Calculated properties

When MoWSe2Te2 in P-6m2, no. 187 is calculated with r2SCAN (remark: doubtful: it includes the strain energy of another functional's geometry), the formation enthalpy is -0.43 eV/atom.
We ran PBE on fcc Ta (remark: doubtful: the cell is unstable against strain in DFT) and found that its second-order elastic constant C11 is 115.6 GPa, its second-order elastic constant C12 is 226.5 GPa and its second-order elastic constant C44 is 64.54 GPa.
We ran PBEsol on ordered GaP0.5Sb0.5 in P-4m2, no. 115 (+1.5% (001) biaxial strain) and found that its a-axis lattice constant is 4.137 Å, its c-axis lattice parameter is 5.715 Å, its ρ_calc is 4.960 g/cm3, its mean NN distance is 2.474 Å, its minimum first-shell coordination distance d_min of Sb is 2.603 Å and its maximum first-shell bond length around antimony is 2.603 Å.
We ran WC on InAlO3 in R-3, no. 148 and found that its formation enthalpy is -2.32 eV/atom.
When PtVTe4 in P2/m, no. 10 (-1% (001) biaxial strain) is calculated with PBE+D3(BJ), the a-axis lattice constant is 5.568 Å, the cell length b is 3.791 Å, the c-axis lattice parameter is 6.919 Å, the ρ_calc is 8.603 g/cm3, the mean NN distance is 2.687 Å and the minimum first-shell coordination distance d_min of V is 2.688 Å.
When InScY2N4 in P2/m, no. 10 is calculated with PET-OMAD-S+D3(BJ) (machine-learned potential), the volume is 12.7 Å³/atom.
When PbCdSe2 in P3m1 is calculated with PBE, the a-axis lattice constant is 4.410 Å, the c-axis lattice parameter is 8.201 Å, the ρ_calc is 5.740 g/cm3 and the mean NN distance is 2.751 Å.
In the lab, GaP (zinc blende, F-43m) shows a density of 4.1 g/cm³ (direct measurement). When GaP in R-3m, no. 166 is calculated with PBE, the a-axis lattice constant is 3.884 Å, the c-axis lattice parameter is 19.30 Å, the ρ_calc is 3.978 g/cm3 and the mean NN distance is 2.310 Å.
When PbSc2Te4 in Pnma, no. 62 is calculated with r2SCAN, the CBM effective mass is 0.51 m_0.
We ran PET-OMat-S (machine-learned potential) on Mg2CdN2 in P-3m1, no. 164 and found that its volume is 13.0 Å³/atom.
When NbHfSr2O6 in P4/mmm, no. 123 (+1.5% uniaxial deformation along [001]) is calculated with PET-OMat-S (machine-learned potential), the strain energy per atom is 2.723 meV/atom and the uniaxial tensile stress (negative in compression) is 4.162 GPa.
When Sn5Pb5S6Te4 in Cm, no. 8 (+1.2% (100) biaxial strain) is calculated with PET-OMAD-S (machine-learned potential), the volume is 28.5 Å³/atom.
When CuAlTe2 in P3m1 (at 2 GPa) is calculated with LDA (remark: without LO-TO splitting), the highest optical phonon frequency at Γ is 381 cm-1.
When InAgPBr in I2_12_12_1, no. 24 (at a pressure of 2 GPa) is calculated with PET-MAD-S 1.6 (machine-learned potential), the volume is 26.9 Å³/atom.
We ran PBEsol on NiPt2TiSi4 in Pm, no. 6 (+0.8% (010) biaxial strain) and found that its mean density of states in a window of roughly ±0.2 eV centred on EF is 0.600 states/eV per atom, its strain energy per atom is 1.196 meV/atom and its average in-plane stress (tensile positive) is 1.487 GPa.
When PbAl2ZrO6 in Imm2 (-3% biaxial strain in the (010) plane) is calculated with PBEsol, the theoretical electronic band gap is 2.26 eV.
We ran PBE+D3(BJ) on As8Te9 in R-3m, no. 166 (-1% (0001) biaxial strain) and found that its volume is 25.9 Å³/atom.
Experiment gives HgTe (zinc blende, F-43m) a highest zone-centre phonon of 116 cm⁻¹ (film, 1.5 K, resonant Raman scattering). When cinnabar HgTe (at a pressure of 4 GPa) is calculated with MACE-MPA-0 (machine-learned potential) (remark: without LO-TO splitting), the highest optical phonon frequency at Γ is 163 cm-1.
We ran PBEsol on TiSrO3 in P6_3/mmc, no. 194 and found that its directional harmonic mean hole mass ⟨1/mh*⟩⁻¹ is 1.473 m_0.
We ran PBE on InBP2 in R3m, no. 160 (-2.4% (0001) biaxial strain) and found that its mean density of states in a window of roughly ±0.2 eV centred on EF is 0.154 states/eV per atom, its ⟨vF⟩ is 3.922 10⁵ m/s, its strain energy per atom is 9.550 meV/atom and its average in-plane stress (tensile positive) is -3.160 GPa.
When CdTe (F-43m) is measured, the band gap is 1.4 eV (p-type electrode). We ran PBE on zinc blende CdTe (at a pressure of 4 GPa) and found that its theoretical electronic band gap is 0.88 eV.
We ran r2SCAN on ordered Cd0.2Mg0.8S in R3m, no. 160 and found that its directional harmonic mean hole mass ⟨1/mh*⟩⁻¹ is 0.651 m_0.
When TaTi in Cmmm, no. 65 (+3% (001) biaxial strain) is calculated with PBE, the mean density of states in a window of roughly ±0.2 eV centred on EF is 1.816 states/eV per atom, the ⟨vF⟩ is 3.440 10⁵ m/s, the strain energy per atom is 17.63 meV/atom and the average in-plane stress (tensile positive) is 4.953 GPa.
When Cd6Se5Te in Cm, no. 8 is calculated with PET-MAD-S 1.6 (machine-learned potential), the G_VRH is 14.29 GPa and the VRH-averaged elastic modulus E is 38.81 GPa.
We ran r2SCAN on ordered Ga0.5Al0.5Sb in P-4m2, no. 115 (-3% (001) biaxial strain) and found that its strain energy per atom is 15.78 meV/atom and its average in-plane stress (tensile positive) is -2.990 GPa.
We ran MACE-MPA-0 (machine-learned potential) on ordered In0.5Ga0.5Te in I222, no. 23 (-2% (010) biaxial strain) and found that its volume is 30.7 Å³/atom.
We ran SCAN on ordered Cd0.5Zn0.5O in P3m1, no. 156 (-0.5% (0001) biaxial strain) and found that its strain energy per atom is 0.474 meV/atom and its average in-plane stress (tensile positive) is -0.895 GPa.
When NiPdGe2 in P2_1/m, no. 11 (biaxially strained by +3% in the (001) plane, cell otherwise fixed) is calculated with LDA (remark: doubtful), the strain energy per atom is 26.18 meV/atom.
When PtTiSe4 in P2/m, no. 10 is calculated with PBE+D3(BJ), the volume is 20.7 Å³/atom.
We ran LDA on Pb6SSe3Te2 in Pm, no. 6 and found that its volume is 28.2 Å³/atom.
We ran r2SCAN on SbGa4As5 in I-4 and found that its formation enthalpy is -0.21 eV/atom.
In experiments on TiBr2 (P-3m1), the formation enthalpy is -402 kJ/mol (298.15 K). When TiBr2 in Fm-3m, no. 225 is calculated with revPBE (remark: doubtful: it includes the strain energy of another functional's geometry), the formation enthalpy is -0.75 eV/atom.